Computed values

Crystal & Space group & Case & Method & Volume per atom [Å³ per atom] & measured \\
\hline
Al2PAs & R3m & -2.4% biaxial strain in the (11-20) plane & PBE+D3(BJ) & 20.8 & - \\
vanadium molybdenum nitride (VMoN2) & P3m1, #156 & ε_biax = -1.5% in the (0001) plane & MACE-MPA-0 (machine-learned potential) & 9.3 & - \\
CuGaPCl & I212121, #24 & ε_biax = +1% in the (100) plane & PET-OMAD-S+D3(BJ) (machine-learned potential) & 19.6 & - \\
potassium strontium antimonide (K5Sr2Sb3) & I4/mmm, #139 & - & DFT-PBE & 42.5 & - \\
InGaN2 & R-3m & - & PW91 & 11.3 & - \\
titanium tantalum carbide (TiTaC2) & P2/m, #10 & under uniaxial strain of +0.75% in the [001] direction & DFT-PBEsol & 10.5 & - \\
Ca2SnPCl3 & P4/mmm & - & PET-MAD-S 1.6 (machine-learned potential) & 26.7 & - \\
Ca3Co6NiB2 & R-3m & - & DFT-PBE & 13.4 & - \\
PtCuAl3 & P-3m1 & - & DFT (r2SCAN) & 15.5 & - \\
Ge2Bi2STe4 & Cm & - & DFT-PBE & 32.4 & - \\
Cd2ZnTe3 & I-4m2 & -1% biaxial strain in the (001) plane & PW91 & 34.3 & - \\
W2TiRuO8 & Pm & +0.5% biaxial strain in the (001) plane & DFT-PBE & 11.1 & - \\
lead hafnium niobium oxide (Pb3HfNb2O9) & Cmmm, #65 & ε_biax = +0.5% in the (001) plane & PET-OMat-S (machine-learned potential) & 14.1 & - \\
WMoSe4 & P-6m2 & - & r2SCAN+rVV10 & 20.7 & - \\
Hg2PCl & R3m, #160 & - & DFT-PBEsol & 27.8 & - \\
W3GeSi5 & Fmm2 & at 7.5 GPa & DFT-PBEsol & 13.2 & - \\
Pb2Cd intermetallic & I4/mmm, #139 & - & DFT-PBE & 29.6 & - \\
TaWS2Se2 & P-6m2, #187 & under uniaxial strain of +0.8% in the [11-20] direction & PBE+D3(BJ) & 19.4 & - \\
indium gallium aluminum arsenide (InGaAlAs3) & P3m1, #156 & - & DFT (LDA) & 24.0 & - \\
hafnium molybdenum nitride (HfMoN2) & P-6m2, #187 & P = 15 GPa & rev-vdW-DF2 & 10.5 & - \\
indium gallium nitride (InGa2N3) & Cm, #8 & 50% unlike-species pairs, Cm ordering & DFT-PBEsol & 12.7 & - \\
Na3TaS4 & I-43m & - & revTPSS & 22.8 & - \\
sodium titanium oxide (NaTi2O3) & P-3m1, #164 & under uniaxial strain of -3.6% in the [11-20] direction & DFT-PBE & 10.4 & - \\
CsAgO & I4/mmm & started as I4/m & SevenNet-l3i5 (machine-learned potential) & 28.7 & volume = 26.96 Å³/atom (diffraction) \\